{"formula": "cubic MgSr", "sg": "Pm3̄m", "case": "at 1 gigapascals", "xc": "DFT (LDA)", "near-Fermi-level density of states (DOS, window half-width ≈ 0.2 eV) [states/eV per atom]": 0.733, "mean magnitude of the group velocity on the Fermi surface [10⁵ m/s]": 4.967}
{"formula": "6H-ZnS", "sg": "P63mc", "case": "started as P63mc (form 2)", "xc": "PBE+D3", "ΔHf [eV/atom]": -0.9, "observed": "ZnS (F-43m): formation enthalpy = -206.1 kJ/mol"}